Calculations on trirutile magnesium tantalate with r²SCANh yield a cell volume per atom of 11.3 A^3/atom. As measured, MgTa2O6 (P42/mnm) has a volume of 11.38 Å³/atom (diffraction).